First-principles data

Task: estimate the PBE+D3(BJ) result for CuInNF (R3m, #160).
Answer: unit-cell parameter a 3.370 Å, length of lattice vector c 15.84 Å, crystal density 6.758 g/cm3 and average nearest-neighbour interatomic distance 2.255 Å

Q: What does SevenNet-l3i5 (machine-learned potential) give for CoCuGaSb (Pmc21, #26) (+1% biaxial strain in the (001) plane)?
A: The strain energy is 0.138 meV per atom and the direction-averaged in-plane stress σip (positive for tension) is 0.048 GPa.

Q: What does PBEsol give for Al2O3 (P3121) (remark: without LO-TO splitting)?
A: The top zone-centre optical mode is 960 1/cm.
In experiments on Al2O3 (corundum, R-3c), the highest zone-centre phonon is 751 cm⁻¹ (ceramic, Raman backscattering).

Q: What does PBE give for LaFe3Si2 (P6/mmm, #191) (remark: not the ground state)?
A: The net magnetic moment μ is 0.57 Bohr magnetons per atom.

Task: estimate the PBEsol result for ordered SnSe0.5Te0.5 (R-3m, #166) (at 3 GPa).
Answer: atomic volume 27.1 A^3/atom

Task: estimate the PBEsol result for a sheet of MnI2 (on the lattice of MgI2).
Answer: lowest zone-center optical phonon frequency (negative if imaginary) 60.81 1/cm

Q: What does PBE give for LiMoP2O8 (P21/c, #14) (-4.5% uniaxial strain along [100])?
A: The unit-cell parameter a is 4.844 Å, the length of lattice vector b is 8.552 Å, the length of lattice vector c is 8.057 Å, the crystal density is 3.334 g/cm3, the average nearest-neighbour interatomic distance is 1.589 Å and the minimum distance from O to its nearest neighbors is 1.480 Å.

Q: What does LDA give for CdGePAs (R3m, #160) (-3% uniaxial strain along [0001])?
A: The D(E) averaged from about 0.2 eV below to about 0.2 eV above EF is 0.331 states/eV per atom.

Q: What does GW (G0W0@PBE) give for GaB2N2P (P3m1)?
A: The computed min. direct gap is 1.780 eV.

Q: What does PW91 give for wurtzite BAs (P63mc, #186)?
A: The energy relative to zinc blende is 10.37 meV per atom.

Q: What does PBEsol give for GaAlNP (Pmm2, #25)?
A: The E_f is -0.52 eV atom⁻¹.

Task: estimate the rev-vdW-DF2 result for CaVAsO6 (Cm) (-0.5% biaxial strain in the (001) plane).
Answer: computed min. direct gap 2.223 eV

Q: What does PBEsol give for ScAl3O6 (Cm) (+2.4% biaxial strain in the (100) plane)?
A: The atomic volume is 10.6 A^3/atom.

Task: estimate the PBEsol result for Ti4C3 (R3m, #160) (+2% uniaxial strain along [0001]).
Answer: computed E_gap 0.00 eV

Task: estimate the PBE+D3(BJ) result for ordered SnS0.5Se1.5 (P-3m1, #164) (-3% biaxial strain in the (0001) plane).
Answer: out-of-plane strain ε⊥ for the (0001) orientation 2.829 %

Q: What does PBE give for CdCoO2 (P-4m2, #115) (remark: not the ground state; doubtful: it includes the strain energy of another functional's geometry)?
A: The E_f is -0.75 eV atom⁻¹.

Q: What does PBE+D3(BJ) give for Bi2Te2S (R3m, #160) (remark: without LO-TO splitting)?
A: The top zone-centre optical mode is 199 1/cm.

Task: estimate the r2SCAN result for AuTe2I (Pmma, #51) (-2.4% uniaxial strain along [010]).
Answer: longest Au bond length in the first coordination shell 2.696 Å and strain averaged over the two transverse directions 0.801 %

Q: What does PBEsol give for LiCl (P63mc)?
A: The lowest zone-center optical phonon frequency (negative if imaginary) is 72.38 1/cm, the mean electronic dielectric constant ε∞ is 2.540, the n_avg (long-wavelength limit, mean over directions) is 1.594 and the optical anisotropy Δn (ne − no) is 0.009.
Measurements on LiCl (Fm-3m) find an electronic permittivity of 2.75. Measurements on LiCl (rocksalt, Fm-3m) find a refractive index of 1.66 (single crystal).

Q: What does LAK give for In2SeS (P-3m1)?
A: The mh* (harmonic average over directions) is 0.320 m_0.

Q: What does PET-OMat-S (machine-learned potential) give for Na2Mn3VO8 (R-3m, #166)?
A: The lowest zone-center optical phonon frequency (negative if imaginary) is -379.2 1/cm.

Q: What does LDA give for TiBrCl (Imma)?
A: The net magnetic moment μ is 0.67 Bohr magnetons per atom.

Task: estimate the PBEsol result for HfZrTiSiO8 (P2, #3) (+1% biaxial strain in the (100) plane) (remark: doubtful).
Answer: mh* (harmonic average over directions) 3.063 m_0

Task: estimate the PBEsol result for normal spinel Mg2SnO4.
Answer: static dielectric constant ε0 9.7
Measurements on Mg2SnO4 (alloy, Fd-3m) find a static permittivity of 7.6 (microwave cavity).

Q: What does PET-MAD-S 1.6+D3(BJ) (machine-learned potential) give for Al2NP (P3m1, #156)?
A: The single-crystal elastic constant C44 is 57.57 GPa, the Poisson's ratio νH in the Hill approximation is 0.287, the empirically estimated Vickers hardness is 9.541 GPa, the polycrystalline P-wave velocity is 8.714 km s⁻¹, the transverse wave speed cT in a polycrystalline solid is 4.759 km s⁻¹ and the θD from elastic constants is 644.7 K.

Q: What does r2SCAN give for TiCuAl2 (P4/mmm, #123)?
A: The D(E) averaged from about 0.2 eV below to about 0.2 eV above EF is 0.424 states/eV per atom and the mean magnitude of the group velocity on the Fermi surface is 4.910 10⁵ m/s.

Task: estimate the PW91 result for beta-MoSi2 (P6222).
Answer: atomic volume 13.7 A^3/atom
Measurements on MoSi2 (I4/mmm) find a volume of 13.42 Å³/atom (diffraction).

Task: estimate the PBE+U result for Fe3CoP4O16 (Pm, #6).
Answer: net magnetic moment μ 0.04 Bohr magnetons per atom

Task: estimate the HSE06@PBE result for a sheet of ZrPtS4 (+2% uniaxial strain in its plane, at right angles to a shortest lattice vector).
Answer: ionization energy 6.51 eV

Q: What does rev-vdW-DF2 give for Sc2Ge2Te5 (P-3m1, #164) (-3% uniaxial strain along [1-100])?
A: The strain energy is 5.595 meV per atom and the uniaxial stress (tension positive) is -2.074 GPa.

Q: What does PBE give for ordered PbS0.5Se0.5 (R-3m, #166) (+3% shear strain between [1-100] and [0001]) (remark: without LO-TO splitting)?
A: The top zone-centre optical mode is 186 1/cm.

Q: What does LDA give for Mo2CB (R-3m, #166)?
A: The atomic volume is 10.5 A^3/atom.